Simulation summary

compound; space group; system; method; remark; result; measured
Lu3Zr2N4; P-3m1; -; PBEsol; -; volume 14.0 Å³ per atom; -
Sb2GeO5; Cmc2_1; -; PBEsol; -; calculated smallest direct gap 2.494 eV; -
CsRbLi4As2; Pmm2; -; PBEsol; -; mean electron mass 0.21 electron masses; -
NaH2SI; Pmma; -; PBEsol; -; energy of formation -0.66 eV per atom; -
CsRbH2I4; I422; -; WC; -; "elastic constant C13 5.77 GPa; elastic constant C33 11.44 GPa; elastic constant C44 4.37 GPa; Poisson's ratio (Hill average) 0.277; longitudinal speed of sound in a polycrystal 2.016 km/s; transverse speed of sound in a polycrystal 1.119 km/s"; -
Cs2BaSrCl6; P4/m; -; HSE06; doubtful: the cell and its end members may not have kept one structure; energy of mixing from CsSrCl3 and CsBaCl3 in the P4/mbm structure 4.089 meV/atom; -
Cd2Si2P3Sb; C2; -; r2SCAN; -; energy of formation -0.18 eV per atom; -
BiSO; I4/mmm; -; PBEsol; -; calculated smallest direct gap 0.848 eV; -
Ba2AlTaO6; Fm-3m; at 15 GPa; PET-OMat-S (machine-learned potential); -; "mean lattice thermal conductivity at 300 K 13.93 W/(m K); mean lattice thermal conductivity at 300 K with a single isotope of each element 14.01 W/(m K)"; -
GaAl3N4; R3m; -; evGW0@PBEsol; -; calculated band gap 4.24 eV; GaAl3N4 (alloy, P63mc): band gap = 5.2 eV (film, doped, 295 K, photoluminescence)
Hf3ScAg4; I4mm; -; HSE12; -; calculated band gap 0.00 eV; -
CsK2Cu3As2; R-3m; -; r2SCAN+rVV10; -; mean electron mass 0.32 electron masses; -
Y4Au3Zn; P4/mmm; -; r2SCAN; without LO-TO splitting; top optical phonon 179 cm⁻¹; -
Cu3Au-type MnNi3; -; under uniaxial strain of +2% in the [110] direction, other dimensions fixed; MEAM (force field); -; lowest optical phonon at the zone centre (negative if imaginary) 199.5 cm⁻¹; -
MgSbO2F; P2_1/m; -2% [001] uniaxial strain; r2SCAN+rVV10; -; calculated smallest direct gap 4.218 eV; -
Au; Fm-3m; -; r2SCAN; -; "lattice constant a 4.129 Å; density 18.59 g/cm³; mean distance to the nearest neighbour 2.919 Å; mean distance from Au to its 12 nearest neighbours 2.919 Å"; a = 4.078 Å (fcc), density = 19.31 g/cm³ (fcc)